Simulation summary

Crystal & Space group & System & Method & Volume per atom [Å³/atom] & experiment \\
\hline
trigonal ordered GaSe₀.₇₅S₀.₂₅ & P3m1 & - & r2SCAN+D3(BJ) & 23.7 & - \\
spinel Ti₂LiO₄ & - & - & DFT-PBEsol & 10.5 & volume 10.55 Å³/atom (diffraction) \\
wurtzite boron phosphide & - & P = 7.5 GPa & DFT-r2SCAN & 11.2 & BP (F-43m) at ambient pressure: volume 11.77 Å³/atom (diffraction) \\
orthorhombic tridymite (silicon dioxide) & C222₁ & - & DFT-PBE & 15.7 & volume 15.08 Å³/atom (diffraction) \\